Task: estimate the r²SCAN result for strontium bismuth oxide (Sr5Bi2O2) (space group No. 123).
Answer: magnetic moment 0.00 μB per atom

Q: What does r²SCAN give for the (031) face of scandium nickel telluride (Sc7Ni2Te2) (space group No. 44)?
A: The surface formation energy is 1.04 J/m².

Q: What does r²SCAN give for yttrium gallium selenide (Y5GaSe5) (space group No. 12)?
A: The incompressibility is 60 GPa.

Task: estimate the r²SCAN result for thulium molybdenum oxide (TmMoO4) (space group No. 2).
Answer: mass density 7.25 g/cm³ and energy relative to the most stable decomposition products 72 meV/atom

Q: What does r²SCAN give for Sr3B6O11F2 (space group No. 4)?
A: The cell volume per atom is 11.0 Å^3/atom.
Experiment gives Sr3B6O11F2 (P21) a volume of 11.08 Å³/atom (293 K, diffraction).

Task: estimate the the RPA on a reaction (on r2SCAN's orbitals, with some energies from r2SCAN) result for IrO3 (iridium trioxide) (space group No. 167) (reaction: release_O2) (remark: from its rivals).
Answer: RPA O2 release energy -0.63 eV per molecule

Q: What does r2SCAN+rVV10 give for the (101) face of SnZn2SiAs4 (space group No. 82) (remark: may be polar)?
A: The surface formation energy is 0.98 J/m².

Task: estimate the r2SCAN+rVV10 result for KGe3AsP2 (space group No. 62).
Answer: magnetic moment 0.00 μB per atom

Q: What does HSE06+D3 give for holmium scandium indium sulfide (HoSc15In16S48) (space group No. 1) (remark: 4f levels left out)?
A: The calculated bandgap is 2.62 eV.

Q: What does r²SCAN give for WSi35C36 (space group No. 156)?
A: The magnetic moment is 0.00 μB per atom.

Q: What does the study of adsorption in HSE06+D4 (starting from r2SCAN's structures) give for the (130) face of AgCuS (silver copper sulfide) (space group No. 63)?
A: The adsorption energy ΔE_H calculated with HSE06+D4 is 1.05 eV.

Q: What does r²SCAN give for Co2Ge (space group Pnma)?
A: The enthalpy of formation is 0.01 eV/atom.